Calculated properties

When hexagonal gadolinia (P-3m1, no. 164) (+2.25% [1-100]/[0001] shear strain) is calculated with DD-r2SCANH, the magnetic moment is 2.80 μB per atom.
When perovskite strontium ferrate(IV) is calculated with r2SCAN+SOC, the magnetic moment is 0.78 μB per atom. Measurements on it find a saturation moment per atom of 0.7 μB (in a saturating field, 4 K, pulsed-field magnetization along [111]).